DFT results

crystal	symmetry	case	method	remark	result	experiment
PdCoNi2	P-6m2	-	PET-OMat-S (machine-learned potential)	-	G_VRH 72.22 GPa; E_Hill 192.1 GPa; C11 306.4 GPa; C12 145.1 GPa; C13 117.3 GPa; C33 325.8 GPa	-
AlBNP	P-6m2	-	PET-MAD-S 1.6+D3(BJ) (machine-learned potential)	-	G_VRH 48.88 GPa; E_Hill 122.4 GPa; C11 454.3 GPa; C12 160.0 GPa; C13 -6.50 GPa; C33 31.79 GPa	-
Mg2Cd3STe4	Cm	-	PET-MAD-S 1.6 (machine-learned potential)	-	G_VRH 13.38 GPa; E_Hill 36.10 GPa; isotropic Poisson ratio (VRH) 0.349; longitudinal acoustic velocity (polycrystalline average) 3.473 km/s; transverse wave speed c_T in a polycrystalline solid 1.671 km/s; elastic Debye temperature θ_D 175.8 K	-
rock-salt GeS	Fm-3m	-	PBE	-	G_VRH 49.34 GPa; E_Hill 117.6 GPa; C11 170.3 GPa; C12 10.24 GPa; C44 35.31 GPa; isotropic Poisson ratio (VRH) 0.192	-
Ni4In3Al3	P2/m	-	MACE-MPA-0 (machine-learned potential)	-	G_VRH 56.96 GPa; E_Hill 144.6 GPa	-
Mg	C2/m	-	EAM (force field)	-	G_VRH 18.62 GPa; E_Hill 47.87 GPa; E − E(P63/mmc) -2.05 meV atom⁻¹; isotropic Poisson ratio (VRH) 0.285; longitudinal acoustic velocity (polycrystalline average) 5.912 km/s; transverse wave speed c_T in a polycrystalline solid 3.240 km/s	Mg (P63/mmc): Poisson's ratio 0.29 (isotropic), longitudinal speed of sound 5.8 km/s (isotropic material); Mg (hcp, P63/mmc): shear modulus 17 GPa; Mg (hexagonal, P63/mmc): Young's modulus 45 GPa; Mg (phase not stated): transverse speed of sound 3.05 km/s (polycrystal, drawn and annealed)
TiO2	Fd-3m	-	r2SCAN	-	G_VRH 79.20 GPa; E_Hill 193.9 GPa; C11 188.6 GPa; C12 81.52 GPa; C44 103.0 GPa	TiO2 (rutile, P42/mnm): shear modulus 112.4 GPa (298 K, isotropic average); TiO2 (tetragonal): Young's modulus 283 GPa
Li2Pt	P6/mmm	-	PET-OMat-S (machine-learned potential)	-	G_VRH 30.71 GPa; E_Hill 80.04 GPa; C11 99.42 GPa; C12 34.86 GPa; C13 38.38 GPa; C33 227.8 GPa	-
SrMg2Bi2	P-3m1	at the lattice parameters of CaMg2Bi2	SevenNet-l3i5 (machine-learned potential)	-	G_VRH 15.06 GPa; E_Hill 40.74 GPa; C11 63.24 GPa; C12 36.55 GPa; C13 35.96 GPa; C33 70.25 GPa	-
LaBiAl2O6	P4/mmm	-	MACE-MPA-0 (machine-learned potential)	-	G_VRH 113.7 GPa; E_Hill 286.2 GPa; C11 316.0 GPa; C12 137.1 GPa; C13 137.7 GPa; C33 316.4 GPa	-
TaNb	Cmmm	-	PET-OMat-S (machine-learned potential)	-	G_VRH 22.40 GPa; E_Hill 64.47 GPa; isotropic Poisson ratio (VRH) 0.439; longitudinal acoustic velocity (polycrystalline average) 4.068 km/s; transverse wave speed c_T in a polycrystalline solid 1.343 km/s; elastic Debye temperature θ_D 172.6 K	Nb0.5Ta0.5 (alloy, Im-3m): Debye temperature 261 K
Cu2InGaO4	P-3m1	-	PBEsol	-	G_VRH 43.56 GPa; E_Hill 118.8 GPa; C11 188.0 GPa; C12 86.43 GPa; C13 110.8 GPa	-
ZrHf2MoSi8	C222	-	PET-OMAD-S (machine-learned potential)	-	G_VRH 101.5 GPa; E_Hill 246.7 GPa	-
PtNiGeSi	Pm	-	PET-OMat-S (machine-learned potential)	-	G_VRH 51.08 GPa; E_Hill 137.3 GPa	-
4H diamond (C)	P6_3/mmc	-	LDA	-	G_VRH 553.1 GPa; E_Hill 1188 GPa; C11 1242 GPa; C12 107.3 GPa; C13 37.84 GPa	C (diamond, Fd-3m): shear modulus 534 GPa (natural diamond), Young's modulus 1200 GPa (natural diamond)
Y5Ga2N7	R3m	-	PET-OMat-S (machine-learned potential)	-	G_VRH 34.75 GPa; E_Hill 94.50 GPa; C11 168.8 GPa; C12 87.71 GPa; C13 71.37 GPa; C33 215.4 GPa	-
half-Heusler TiCoSb	-	-	SevenNet-0 (machine-learned potential)	-	G_VRH 33.29 GPa; E_Hill 90.90 GPa; C11 165.8 GPa; C12 85.55 GPa; C44 29.39 GPa; isotropic Poisson ratio (VRH) 0.365	Young's modulus 196 GPa (sound velocities)
HfSSe	P3m1	-	rev-vdW-DF2	-	G_VRH 27.78 GPa; E_Hill 67.90 GPa; C11 140.4 GPa; C12 27.58 GPa; C13 11.32 GPa	-
PtZnOSe	R3m	-	PET-OMat-S (machine-learned potential)	-	G_VRH 18.01 GPa; E_Hill 50.59 GPa; C11 96.26 GPa; C12 85.45 GPa; C13 54.84 GPa; C33 243.6 GPa	-
Se	P3_121	-	r²SCAN+D4	doubtful: it relaxed to a cell whose proportions differ from the given one's by over 8%	G_VRH 10.23 GPa; E_Hill 25.90 GPa; C11 19.36 GPa; C12 7.31 GPa; C13 18.92 GPa	shear modulus 9 GPa, Young's modulus 23.4 GPa (hexagonal, isotropic average from single-crystal elastic constants, ultrasonics), C11 18.7 GPa (hexagonal, single crystal, 300 K), C12 7.1 GPa (hexagonal, single crystal, 300 K), C13 26.2 GPa (hexagonal, single crystal, 300 K)
In2Al3Bi5	R3m	-	PET-OMat-S (machine-learned potential)	-	G_VRH 16.62 GPa; E_Hill 42.81 GPa; isotropic Poisson ratio (VRH) 0.288; longitudinal acoustic velocity (polycrystalline average) 2.997 km/s; transverse wave speed c_T in a polycrystalline solid 1.635 km/s; elastic Debye temperature θ_D 164.1 K	-
BaSrZrSnO6	P4/nmm	-	MACE-MPA-0 (machine-learned potential)	-	G_VRH 83.48 GPa; E_Hill 209.4 GPa; frequency of the highest optical mode at Γ in the computed cell 783.3 cm^-1; relative energy vs. F-43m ordering 23.60 meV atom⁻¹; isotropic Poisson ratio (VRH) 0.254; longitudinal acoustic velocity (polycrystalline average) 6.498 km/s	-
In5NP3As	P1	ordered P1 structure	PET-OMat-S (machine-learned potential)	-	G_VRH 31.53 GPa; E_Hill 80.80 GPa; frequency of the highest optical mode at Γ in the computed cell 467.4 cm^-1; relative energy vs. Cm ordering -1.222 meV atom⁻¹	-
HfTi2ZrSi4	Pmmm	-	PET-OMAD-S (machine-learned potential)	-	G_VRH 42.69 GPa; E_Hill 115.0 GPa; isotropic Poisson ratio (VRH) 0.347; longitudinal acoustic velocity (polycrystalline average) 5.372 km/s; transverse wave speed c_T in a polycrystalline solid 2.601 km/s; elastic Debye temperature θ_D 347.4 K	-
Ga2TeSe	P3m1	-	PET-MAD-S 1.6+D3(BJ) (machine-learned potential)	-	G_VRH 18.28 GPa; E_Hill 45.28 GPa; frequency of the highest optical mode at Γ in the computed cell 304.9 cm^-1; total energy with respect to the P-6m2 configuration with 30% unlike-atom pairs 1.982 meV atom⁻¹	-
SnSi7C8	Pm	-	PET-MAD-S 1.6 (machine-learned potential)	-	G_VRH 160.0 GPa; E_Hill 379.6 GPa; isotropic Poisson ratio (VRH) 0.186; Vickers hardness H_V from an empirical formula 24.16 GPa; longitudinal acoustic velocity (polycrystalline average) 10.36 km/s; transverse wave speed c_T in a polycrystalline solid 6.432 km/s	-
K2NiF4-type Sr2ZrO4	-	at p = 4 GPa	PET-OMat-S (machine-learned potential)	-	G_VRH 72.70 GPa; E_Hill 185.0 GPa; C11 272.9 GPa; C12 53.15 GPa; C13 79.34 GPa; C33 248.5 GPa	-
Ca2NiWO6	Fm-3m	-	PBEsol	-	G_VRH 73.96 GPa; E_Hill 193.6 GPa; C11 292.2 GPa; C12 107.0 GPa; C44 63.61 GPa; largest local magnetic moment (spin contribution) 1.566 μ_B	Ca2NiWO6 (P21/c): ordered moment 1.94 μB (for Ni, at 10 K, by neutron diffraction, on a powder)
Pb3HfTi2O9	P4mm	-	SevenNet-l3i5 (machine-learned potential)	-	G_VRH 25.60 GPa; E_Hill 66.77 GPa; C11 193.8 GPa; C12 85.74 GPa; C13 60.49 GPa; C33 34.01 GPa	-
CaZn3O4	Pmm2	-	MACE-MPA-0+D3(BJ) (machine-learned potential)	-	G_VRH 26.09 GPa; E_Hill 72.58 GPa; frequency of the highest optical mode at Γ in the computed cell 516.0 cm^-1; relative energy vs. I-42m ordering 11.61 meV atom⁻¹; isotropic Poisson ratio (VRH) 0.391; longitudinal acoustic velocity (polycrystalline average) 5.570 km/s	-
beta-MoSi2	P6222	-	PBEsol	-	G_VRH 159.2 GPa; E_Hill 385.4 GPa; C11 435.9 GPa; C12 80.72 GPa; C13 130.6 GPa; C33 442.2 GPa	MoSi2 (I4/mmm): Young's modulus 407 GPa (ceramic, 5% porosity); MoSi2 (tetragonal, I4/mmm): shear modulus 162.9 GPa (298 K, sample density 5.966 g/cm3, about 95% dense)
Mn2STe	R-3m	-	PET-OMat-S (machine-learned potential)	not the ground state	G_VRH 33.76 GPa; E_Hill 82.90 GPa; C11 90.61 GPa; C12 32.15 GPa; C13 26.31 GPa; C33 106.7 GPa	-